First-principles data

With DFT-PBEsol, we obtain for a neutral Co-on-Ni antisite defect (site 1 of 2) in Ni₃Co in I4/mmm (32 atoms/cell) an average nearest-neighbor outward relaxation at the defect site of -0.005 angstrom and a greatest distance moved by any host atom of 0.007 angstrom.

With DFT-r2SCAN, we obtain for a neutral Ge-site vacancy in β-Ge₃N₄ (42-atom supercell, Ge-rich conditions) (remark: doubtful: it includes the strain energy of another functional's geometry) an energy of formation of 9.07 eV.

Calculations on wurtzite InAs(112̄0) surface (8.7 Å thin film) with DFT (LDA) yield an electron affinity (EA) of 4.40 eV. Measurements on InAs (F-43m) find an electron affinity of 4.9 eV.

With WC, we obtain for BiAgCs₂F₆ in Fm3̄m a calculated largest spacing between adjacent energy levels near the Fermi level of 2.616 eV and a calculated HOMO-LUMO gap of 2.616 eV.

Calculations on VTiC₂(101̄0) surface in R3̄m (4.3 Å thin film) with DFT-PBE yield a γ_surf of 3.80 J m⁻².

With rev-vdW-DF2, we obtain for a 2D sheet of orthorhombic GeS in Pnma (2-layer) an E_vac − E_VBM of 5.10 eV. Measurements on GeS (orthorhombic layered, Pnma) find an ionisation energy of 5.74 eV (XPS).

Calculations on a S atom occupying a Te lattice site (site 1 of 2) in ordered ZnSe₀.₅Te₀.₅ in P2 (substitution level 1/6) with DFT-PBEsol yield a unit-cell parameter a of 7.066 angstrom, a b-axis length of 4.061 angstrom, a c-axis lattice parameter of 9.183 angstrom, an avg. dopant–NN distance (4 neighbors) of 2.394 angstrom and a ΔV_atom/V_atom of -2.888 %.

Calculations on CuNaSe(100) surface in P4/nmm (10.1 Å thin film) with DFT-PBEsol yield an electron affinity (EA) of 3.46 eV.

With HSE06@PBE, we obtain for a neutral O-site vacancy (site 1 of 3) in Cd₂P₂O₇ in C2/m (33 atoms/cell) a calculated largest spacing between adjacent energy levels near the Fermi level of 3.556 eV and a calculated HOMO-LUMO gap of 3.556 eV.

Calculations on the (010) surface of Ni2GeSi in Pmc21 (17.2 Å film) with DFT-PBEsol yield an electron work function of 4.44 eV.

Calculations on MnBaGe in P4/nmm with DFT-PBE (remark: doubtful: this method may have relaxed the cell to another structure than the given one) yield a magnetic moment of 0.76 Bohr magnetons per atom.

Calculations on a neutral Br vacancy in a sheet of Ca2CuO2Br2 (28-atom cell) with DFT-PBEsol yield a thickness excluding van der Waals radii of 6.065 angstrom, an average nearest-neighbor outward relaxation at the defect site of 0.085 angstrom and a greatest distance moved by any host atom of 0.143 angstrom.

With DFT-PBE, we obtain for PbAuY(110) surface in F4̄3m (14.3 Å thin film) a γ_surf of 1.04 J m⁻².

Calculations on TaTiO₄(100) surface in I4̄m2 (7.9 Å thin film) with DFT-PBE yield an electron work function of 3.59 eV.

Calculations on a neutral Te-site vacancy (next to 3 Ga) in a sheet of ordered In₀.₅Ga₀.₅Te (36-atom host supercell, chemical potentials taken from the elemental phases) with DFT-PBEsol yield an energy of formation of 2.73 eV.

With DFT-PBEsol, we obtain for HfSiO₄ in Ima2 (remark: doubtful: it includes the strain energy of another functional's geometry) a heat of formation of -3.04 eV/atom. Experimentally, HfSiO4 (I41/amd) has a formation enthalpy of -2050 kJ/mol (powder, 298 K, drop solution calorimetry).

With DFT-PBE, we obtain for a neutral Ni-site vacancy in NiCo₂Si₆ in C2/m (36-atom host supercell, chemical potentials taken from the elemental phases) an energy of formation of 2.39 eV.

With HSE06@PBE, we obtain for ZnHgCdS₃ in P3m1 a calculated minimum direct band gap of 1.367 eV.

Calculations on a neutral Te-site vacancy (site 1 of 6) in a sheet of Bi₃SbTe₆ (20 atoms/cell) with HSE06@PBE yield a calculated largest spacing between adjacent energy levels near the Fermi level of 0.610 eV and a calculated HOMO-LUMO gap of 0.610 eV.

Calculations on the (11-20) surface of CaZrBi2 in R-3m (4.3 Å film) with DFT-PBE yield a mean NN distance of 2.981 angstrom, a slab thickness d between the centres of the outermost atoms of 2.792 angstrom and a closest atom–atom distance of 2.903 angstrom.

With DFT-PBEsol, we obtain for PdCo₃(100) surface in Imm2 (6.4 Å thin film) a magnetic moment of 1.49 Bohr magnetons per atom.

With DFT-PBEsol, we obtain for AlInMgO₄(112̄0) surface in R3m (4.9 Å thin film) a γ_surf of 1.35 J m⁻².

Calculations on B2 RuTi(110) surface (10.9 Å thin film) with DFT-r2SCAN (remark: doubtful: it includes the strain energy of another functional's geometry) yield a γ_surf of 2.81 J m⁻².

Calculations on CdTe with PET-OMAD-S+D3(BJ) (machine-learned potential) yield a cell volume per atom of 33.0 Å^3/atom. Experimentally, CdTe (F-43m) has a volume of 34.01 Å³/atom (diffraction).